Simulation summary

Q: What does r2SCAN+rVV10 give for La2PoI2 (P-3m1)?
A: The ΔEf is -1.6 eV atom⁻¹.

Task: estimate the r2SCAN+rVV10 result for KMnCrTe2 (P4_2/mmc).
Answer: theoretical band gap 0.8 eV

Q: What does r2SCAN+rVV10 give for Tl2PbTe2 (R-3m)?
A: The mean atomic volume is 34 Å³ per atom.

Q: What does r2SCAN meta-GGA give for SrMnCuGe2 (I-4m2)?
A: The mean atomic volume is 19 Å³ per atom.

Q: What does r2SCAN+U give for CrBr3 (Pm-3m)?
A: The ΔEf is -0.6 eV atom⁻¹.
Measurements on CrBr3 (R-3) find a formation enthalpy of -432.6 kJ/mol (298.15 K).

Task: estimate the r2SCAN+rVV10 result for Cu4TiS4 (P-43m).
Answer: D_calc 4.68 g/cc, decomposition energy (negative if stable) 8 meV/atom and cohesive energy Ec 4.46 eV atom⁻¹

Q: What does r2SCAN+rVV10 give for Cs3P11 (R32)?
A: The magnetic moment per atom is 0.0 μB per atom.

Q: What does r2SCAN+rVV10 give for Tl8Sb3S9 (Cm)?
A: The ΔEf is -0.4 eV atom⁻¹.

Task: estimate the r2SCAN+rVV10 result for KNdSiS4 (P21).
Answer: ΔEf -1.7 eV atom⁻¹

Q: What does r2SCAN meta-GGA give for Ag3NiSeF3 (P6_3)?
A: The maximum local magnetic moment is 1.70 μB, the saturation magnetic polarisation Js is 0.18 T and the energy of the lowest non-ferromagnetic order relative to the ferromagnetic state is 0.0 meV per magnetic atom.

Q: What does HSE06 hybrid DFT give for LiAuI4 (P2_1/c)?
A: The theoretical band gap is 1.1 eV.

Q: What does r2SCAN meta-GGA give for AgZn2BS4 (I-4)?
A: The mean atomic volume is 18 Å³ per atom.

Q: What does HSE06 hybrid DFT give for RbLaTiO4 (P4/nmm)?
A: The mean atomic volume is 15 Å³ per atom.

Task: estimate the r2SCAN meta-GGA result for Na2BeSiO4 (Pc).
Answer: mean atomic volume 11 Å³ per atom
Experimentally, Na2BeSiO4 (Pca21) has a volume of 10.51 Å³/atom (diffraction).

Task: estimate the r2SCAN+rVV10 result for Cs2LiAlCl6 (Fm-3m).
Answer: mean atomic volume 25 Å³ per atom

Task: estimate the DFT (PBE) result for MgCo2NiC (P4/mmm) (compare: mixture).
Answer: PBE-optimized volume 10.81 Å³ per atom, formation energy ΔEf at the Perdew–Burke–Ernzerhof level -0.096 eV atom⁻¹ and highest PBE-calculated magnetic moment on any atom 0.00 μB

Task: estimate the HSE06 hybrid DFT result for SrHgO2 (R-3m).
Answer: mean atomic volume 20 Å³ per atom
Experimentally, SrHgO2 (P3221) has a volume of 20.14 Å³/atom (diffraction).

Q: What does HSE06 hybrid DFT give for NaBi(BO3)2 (Pa-3)?
A: The theoretical min. direct gap is 3.47 eV.

Q: What does r2SCAN+U give for CaMnO2 (Fd-3m)?
A: The theoretical band gap is 3.1 eV.

Q: What does r2SCAN+rVV10 give for copper(I) sulfide (P4/nmm)?
A: The ΔEf is -0.1 eV atom⁻¹.
Measurements on Cu2S (chalcocite, P21/c) find a formation enthalpy of -79.5 kJ/mol (298.15 K).

Q: What does HSE06 hybrid DFT give for Co3MnF12 (P-1)?
A: The mean atomic volume is 13 Å³ per atom.

Task: estimate the HSE06 hybrid DFT result for Zr3N3SF (R-3m).
Answer: theoretical band gap 1.8 eV

Q: What does r2SCAN meta-GGA give for Tl3FeCl5 (I4/mcm)?
A: The mean atomic volume is 28 Å³ per atom.
When Tl3FeCl5 (I4/mcm) is measured, the volume is 28.89 Å³/atom (diffraction).

Task: estimate the r2SCAN+U with independent particles and HSE06's gap, where absorption reaches 1 per μm result for monoclinic perovskite bismuth manganite (C2/c) (gap: HSE06, wavelength: 589, thickness: 500) (remark: by direct transitions alone, 0.08 eV above the indirect gap).
Answer: threshold energy hν for an absorption coefficient of 1 per micron 1.72 eV

Q: What does r2SCAN meta-GGA give for AgIn2S3I (Cm)?
A: The mean atomic volume is 28 Å³ per atom.

Q: What does r2SCAN+U give for NaCrO2(SO4) (C2/m) (remark: the magnetic order is undecided)?
A: The maximum local magnetic moment is 0.83 μB, the saturation magnetic polarisation Js is 0.10 T and the energy of the lowest non-ferromagnetic order relative to the ferromagnetic state is 0.0 meV per magnetic atom.

Q: What does r2SCAN+U give for Be5Co3O8 (C2)?
A: The D_calc is 4.26 g/cc and the decomposition energy (negative if stable) is 94 meV/atom.

Task: estimate the r2SCAN+rVV10 result for rhombohedral lanthanum ferrite.
Answer: maximum local magnetic moment 3.78 μB, saturation magnetic polarisation Js 0.00 T and energy of the lowest non-ferromagnetic order relative to the ferromagnetic state -333.9 meV per magnetic atom
In experiments on LaFeO3 (Pnma), the saturation magnetisation is 0.008294 T (weak ferromagnetism of canted antiferromagnet). In experiments on LaFeO3 (orthorhombic perovskite, Pnma), the ordered moment is 3.9 μB (for Fe).

Q: What does r2SCAN+U give for barium monoferrite (P31m)?
A: The D_calc is 4.69 g/cc and the decomposition energy (negative if stable) is 14 meV/atom.
When BaFe2O4 (hexagonal, P63/mmc) is measured, the density is 4.78 g/cm³ (298 K, X-ray).

Task: estimate the DFT (PBE) result for IrSnBi3Br2 (Cm).
Answer: mean atomic volume 36 Å³ per atom

Task: estimate the r2SCAN meta-GGA result for ZrPtC (F-43m).
Answer: D_calc 11.39 g/cc, decomposition energy (negative if stable) 757 meV/atom, cohesive energy Ec 6.51 eV atom⁻¹ and electronic density of states at the Fermi level N(EF) 0.14 per eV per atom

Task: estimate the r2SCAN meta-GGA result for AgZnVO4 (Pc).
Answer: ΔEf -1.8 eV atom⁻¹